DFT results

Formula & Symmetry & Method & Volume per atom [Å^3/atom] & experiment \\
\hline
TaW & P4/nmm & DFT-r2SCAN & 16.8 & - \\
MgPd$_4$In$_3$ intermetallic & I4/mmm, no. 139 & DFT-r2SCAN & 17.0 & - \\
rubidium copper gold iodide (Rb$_2$CuAuI$_6$) & C2/m, no. 12 & r2SCAN+rVV10 & 38.3 & - \\
ScNi intermetallic & Pm$\bar{3}$m, no. 221 & DFT-r2SCAN & 15.6 & volume 15.94 Å³/atom (diffraction) \\
LaNiIrSn$_2$ intermetallic & P4/nmm, no. 129 & DFT-r2SCAN & 20.8 & - \\
NaBiP$_4$O$_{12}$ & P2$_1$/c, no. 14 & DFT-r2SCAN & 13.0 & - \\
NH$_4$InI$_3$ & Pmm2, no. 25 & r2SCAN+rVV10 & 24.4 & - \\
Mn$_2$ZrF$_8$·6H$_2$O & C2/c, no. 15 & r2SCAN+U+rVV10 & 9.0 & - \\